First-principles data

CdCl2 (R-3m), -0.75% biaxial strain in the (0001) plane
functional: HSE06
calculated lowest direct bandgap: 4.789 eV
experiment: unstrained CdCl2 (R-3m): band gap = 6.4 eV (single crystal, near-normal-incidence reflectance)

cubic indium(III) oxide
functional: HSE06@PBE
calculated lowest direct bandgap: 2.545 eV
experiment: band gap = 2.7 eV (cubic bixbyite, single crystal, photoemission)

ordered Mg0.5Zn0.5O (P3m1)
functional: LDA
calculated lowest direct bandgap: 1.667 eV
experiment: Mg0.5Zn0.5O (alloy, P63mc): band gap = 4.5 eV (film)

MgCdPI (P3m1), +0.5% (0001) biaxial strain
functional: r2SCAN+D3(BJ)
calculated lowest direct bandgap: 0.836 eV

gallium scandium nitride GaSc5N6 (P-6m2)
functional: LDA
calculated lowest direct bandgap: 1.514 eV

α-cesium tin triiodide (Pm-3m), +1.6% axial strain in the [001] direction
functional: GW (G0W0 from PBE)
calculated lowest direct bandgap: 0.782 eV

rock salt lithium iodide, -2% (001) biaxial strain
functional: PBE
calculated lowest direct bandgap: 4.559 eV
experiment: unstrained LiI (Fm-3m): optical gap = 5.94 eV (lowest exciton peak)

InScO3 (C2/m)
functional: r2SCAN
calculated lowest direct bandgap: 3.380 eV

inverse spinel magnesium orthostannate (Imma), +3% [010]/[001] shear strain
functional: LAK
calculated lowest direct bandgap: 3.342 eV

Ga3AlPAs3 (Pm)
functional: HSE06
calculated lowest direct bandgap: 1.943 eV

potassium niobium oxide (KNbO3) (Pm-3m), ε = +2.4% along [111], all other strain components zero
functional: HSE03
calculated lowest direct bandgap: 2.973 eV

ordered Sn0.75Si0.25C (P-43m), (001) in-plane biaxial strain of +1%, no out-of-plane cell relaxation
functional: PBE
calculated lowest direct bandgap: 1.691 eV